First-principles data

HSE06@PBE predicts that a sheet of MoSeTe (P-3m1) (2 layers) has an ionization energy of 5.50 eV.
rVV10 gives a nanosheet of tin platinum selenide SnPtSe4 (No. 10) (2 layers) an ionization energy of 5.57 eV.
rev-vdW-DF2 gives a nanosheet of alpha-tin monoselenide (4 layers) an ionization energy of 4.54 eV. As measured, SnSe (orthorhombic (GeS-type, Pnma)) has an ionisation energy of 4.92 eV ((100) face, XPS secondary cut-off).
DFT-PBEsol predicts that the (001) surface plane of Ruddlesden-Popper strontium orthotitanate (12.5 Å film) has an ionization energy of 4.12 eV.
DFT-PBEsol predicts that the (11-20) surface plane of calcium magnesium sulfide CaMgS2 (No. 166) (5.7 Å film) has an ionization energy of 4.30 eV.
DFT-PBEsol predicts that the (100) surface plane of Cd3SSeTe (No. 44) (8.9 Å film) has an ionization energy of 5.47 eV.
PBE+D3 predicts that Pb substituting for Ga in a sheet of AlGaCl6 (1 in 4) has an ionization energy of 6.69 eV.
DFT-PBEsol gives a (11-20)-oriented film of aluminum nitride (AlN) (about 8 Å thick) an ionization energy of 5.71 eV.
rev-vdW-DF2 predicts that a nanosheet of alpha-molybdenum(VI) oxide (1 layer) has an ionization energy of 8.68 eV. Measurements on MoO3 (Pnma) find an ionisation energy of 9.5 eV.
DFT (LDA) predicts that a nanosheet of Bi2Sb4Te9 (No. 12) (1 layer) has an ionization energy of 5.22 eV.
DFT-r2SCAN gives the (110) surface plane of ordered Sc0.5In0.5N (No. 123) (9.1 Å film) an ionization energy of 3.88 eV.
DFT-PBE predicts that the (0001) surface plane of stannic oxide (SnO2) (No. 154) (12.8 Å film) has an ionization energy of 7.36 eV. Experimentally, SnO2 (P42/mnm) has an ionisation energy of 8.6 eV.
DFT-HSE06 predicts that the (110) surface of InN (F-43m) (8.8 Å film) has an ionization energy of 5.85 eV.
HSE03 gives a nanosheet of antimony triselenide (Sb2Se3) (No. 62) (1 layer) an ionization energy of 5.46 eV. Experiment gives Sb2Se3 (orthorhombic, Pbnm setting, Pnma) an ionisation energy of 5.13 eV ((100) face, XPS valence band edge and secondary electron cut-off).
DFT-r2SCAN predicts that the (111) surface plane of cesium hexabromoselenate (Cs2SeBr6) (No. 225) (12.3 Å film) has an ionization energy of 6.47 eV.
DFT (LDA) gives the (110) surface plane of ordered Mg0.75Zn0.25S (No. 123) (7.6 Å film) an ionization energy of 5.35 eV.
rev-vdW-DF2 predicts that a nanosheet of scandium iron chloride ScFeCl6 (No. 146) (1 layer) has an ionization energy of 7.52 eV.
DFT-PBE gives a (110)-oriented film of aluminium phosphide (AlP) (about 8 Å thick, with N for the outermost P) an ionization energy of 4.96 eV.
DFT-PBE predicts that the (100) surface plane of TiGeO4 (No. 65) (9.6 Å film) has an ionization energy of 7.45 eV.
DFT-r2SCAN gives the (11-20) surface plane of yttrium lutetium oxide YLuO3 (No. 156) (3.6 Å film) an ionization energy of 4.87 eV.
DFT-PBEsol gives the (100) surface plane of sodium magnesium chloride Na2MgCl4 (No. 55) (10.3 Å film) an ionization energy of 6.76 eV.
DFT (LDA) predicts that a nanosheet of boron nitride (BN) (No. 187) (1 layer) has an ionization energy of 6.08 eV.
DFT-PBE predicts that the (11-20) surface plane of alpha-germanium monotelluride (10.4 Å film) has an ionization energy of 4.58 eV.
PBE+D3(BJ) predicts that a nanosheet of BiSbSeTe2 (No. 160) (3 layers) (remark: doubtful) has an ionization energy of 4.91 eV.